Q: What does HSE06@PBE give for a wurtzite ZnSe(10-10) slab (6.9 Å thin film)?
A: The ionization potential is 6.33 eV.
In experiments on ZnSe (F-43m), the ionisation energy is 6.82 eV (vacuum-cleaved surface).

Task: estimate the PBEsol result for a gallium atom occupying a germanium lattice site (GaGe) in monoclinic Ge1 Mg2 S8 Si1 Zn2 [C2/m, No. 12] (site fraction 1/4).
Answer: calculated gap between filled and empty levels 0.000 eV

Q: What does r²SCAN give for monoclinic Ge1 Hf2 O8 Si1 [C2/m, No. 12] (remark: doubtful: it includes the strain energy of another functional's geometry)?
A: The formation energy is -3.01 eV/atom.

Q: What does PET-OMat-S (machine-learned potential) give for a sheet of Ga6TeSe5?
A: The formation energy is -0.54 eV/atom.

Q: What does PBE give for a sheet of HfTaSe4 (under -3% of biaxial strain in its plane)?
A: The work function is 4.76 eV.

Task: estimate the MACE-MPA-0 (machine-learned potential) result for a tetragonal C2 Ge1 Si3(100) slab [I-4m2, No. 119] (9.8 Å thin film).
Answer: surface energy 1.47 J/m2

Task: estimate the PBEsol result for an orthorhombic Al2 Ni1(001) slab [Immm, No. 71] (4.0 Å thin film).
Answer: work function 4.19 eV

Task: estimate the PET-OMat-S (machine-learned potential) result for a trigonal Ge3 Si2 Sn1(11-20) slab [P3m1, No. 156] (4.0 Å thick hydrogen-passivated film).
Answer: surface energy relative to the bulk and H2 molecules 0.149 J/m²

Task: estimate the LDA result for an antimony atom occupying a germanium lattice site (SbGe) (site 4 of 10) in trigonal Ge5 Si3 [P3m1, No. 156] (10% Sb doping).
Answer: calculated gap between filled and empty levels 0.000 eV

Q: What does r2SCAN+D4 give for the (010) surface of Ga3AlN4 [C2/m] (6.0 Å film) (remark: doubtful: so small a gap may close between the k-points)?
A: The calculated band gap is 0.04 eV.
When Ga3AlN4 (alloy, P63mc) is measured, the band gap is 3.95 eV (film, 106 nm, 300 K, spectroscopic ellipsometry).

Q: What does RPBE give for monoclinic Al1 Ga2 N6 Sc3 [C2/m, No. 12]?
A: The hole mass (harmonic mean over directions) is 0.273 m_e.

Q: What does PBE give for a MnP-type NiSi(001) slab [Pnma, No. 62] (11.2 Å thin film)?
A: The surface energy is 1.86 J/m2.

Q: What does HSE06@PBE give for a (0001) thin film of Ga2 O3 (about 9 Å thick, with lutetium in place of the outermost gallium)?
A: The calculated smallest direct gap is 3.310 eV.

Q: What does PBEsol give for the (010) surface of diaspore (HAlO2) [Pnma] (4.3 Å film)?
A: The distance between the film's outermost nuclei is 5.014 Å and the shortest distance between two atoms is 0.985 Å.

Q: What does PBE give for the (010) surface of InGa4AlN6 [Cm] (9.8 Å film)?
A: The electron affinity is 4.41 eV.

Task: estimate the PET-OMat-S (machine-learned potential) result for Ni2GeSi [P21].
Answer: shear modulus (Hill average) 32.69 GPa, Young's modulus (Hill average) 91.20 GPa, Poisson's ratio (Hill average) 0.395, longitudinal speed of sound in a polycrystal 5.062 km/s, transverse speed of sound in a polycrystal 2.110 km/s and elastic Debye temperature 307.6 K

Q: What does Buckingham (force field) give for a rutile TiO2(001) slab (7.3 Å thin film)?
A: The surface energy is 2.44 J/m2.
In experiments on TiO2 (rutile, P42/mnm), the mean surface energy is 2.2 J/m² (anhydrous surface).

Task: estimate the HSE06 result for orthorhombic Ge1 O6 Si2 [C222, No. 21] (remark: doubtful: it includes the strain energy of another functional's geometry).
Answer: energy of mixing from SiO2 and GeO2 in the P6222 structure 3.400 meV/atom

Task: estimate the LDA result for a monoclinic Ge1 N4 Si2(010) slab [P21/m, No. 11] (4.4 Å thin film) (remark: doubtful: it includes the strain energy of another functional's geometry).
Answer: surface energy 2.98 J/m2

Task: estimate the PBE result for a monoclinic F6 K2 Mg1 Mn1(110) slab [C2/m, No. 12] (6.2 Å thin film).
Answer: mean distance to the nearest neighbour 2.081 Å, distance between the film's outermost nuclei 5.700 Å and shortest distance between two atoms 1.904 Å

Task: estimate the HSEsol result for an orthorhombic Al1 As1 P1 Sc1(100) slab [Pmn21, No. 31] (6.1 Å thin film).
Answer: ionization potential 5.09 eV

Task: estimate the LDA result for a sheet of Sb2S2BrI [Pmn21] (1 layer).
Answer: ionization potential 5.89 eV

Q: What does r²SCAN give for a (010) thin film of Ag2 In1 Sn1 (ca. 10 Å thick, in the ordered crystal's own setting, outermost In sites occupied by Sb) (remark: doubtful)?
A: The density of states within about 0.2 eV of the Fermi level is 0.311 states/eV per atom.

Task: estimate the PET-OMat-S (machine-learned potential) result for a rhombohedral N2 Ti1 Zr1(10-10) slab [R-3m, No. 166] (4.5 Å thin film).
Answer: surface energy 2.46 J/m2

Q: What does PBEsol give for Mg6CdZnO8 [P2/m]?
A: The formation energy is -2.39 eV/atom.

Q: What does PBEsol+D3 give for triclinic Al2 As3 Ga4 P3 [P1, No. 1]?
A: The volume is 21.4 Å³/atom.

Task: estimate the PBE+D3(BJ) result for a zinc-blende InP(110) slab (6.3 Å thin film) (remark: doubtful: it includes the strain energy of another functional's geometry).
Answer: surface energy 0.84 J/m2
As measured, it has a surface energy of 0.86 J/m² ((110) face, fracture surface energy).

Q: What does PBEsol give for an orthorhombic Al2 As2 Ga1 P1(100) slab [Imm2, No. 44] (9.9 Å thin film)?
A: The mean distance to the nearest neighbour is 2.394 Å, the distance between the film's outermost nuclei is 8.460 Å and the shortest distance between two atoms is 2.326 Å.

Task: estimate the RPBE result for a monoclinic ZrO2(010) slab (10.5 Å thin film).
Answer: calculated band gap 2.28 eV
Measurements on bulk ZrO2 (monoclinic, P21/c) find a band gap of 5.83 eV (direct).

Q: What does LDA give for a tin atom occupying a gallium lattice site (SnGa) (next to 1 Ga and 3 Se) in hexagonal Ga2 S1 Se1 [P-6m2, No. 187] (site fraction 1/16) (remark: doubtful)?
A: The net spin moment of the cell is 0.002 μB and the largest spin moment on one atom is 0.000 μB.

Task: estimate the revTPSS result for a neutral silicon antisite on the germanium site (SiGe) in monoclinic C3 Ge1 Si3 Sn1 [Cm, No. 8] (simulation box of 32 atoms).
Answer: density of states within about 0.4 eV of the Fermi level 0.093 states/eV per atom

Task: estimate the rev-vdW-DF2 result for monoclinic Pt2 S1 Se3 [P2/m, No. 10].
Answer: calculated band gap 0.00 eV